Calculated properties

Task: estimate the DD-RSH-CAM result for AgGaTe2 (space group I-42d) (+2.4% shear strain between [100] and [001]).
Answer: theoretical VBM–CBM gap 1.33 eV
As measured, unstrained AgGaTe2 (I-42d) has a band gap of 1.32 eV.

Q: What does PET-OMat-S (machine-learned potential) give for hexagonal AgCuNi2O4 (space group P-6m2, no. 187)?
A: The isotropic shear modulus μ (Hill approximation) is 33.19 GPa, the polycrystalline Young's modulus (Hill) is 91.54 GPa, the c11 is 157.6 GPa, the c12 is 79.36 GPa, the c13 is 88.65 GPa and the c33 is 399.1 GPa.

Task: estimate the PBEsol result for orthorhombic Li2GeSSe2 (space group Imm2, no. 44) (remark: without LO-TO splitting).
Answer: ω_max(Γ) 374 cm-1

Q: What does MS0 give for monoclinic ordered Mg0.6Zn0.4Se (space group C2/m, no. 12)?
A: The theoretical VBM–CBM gap is 0.74 eV.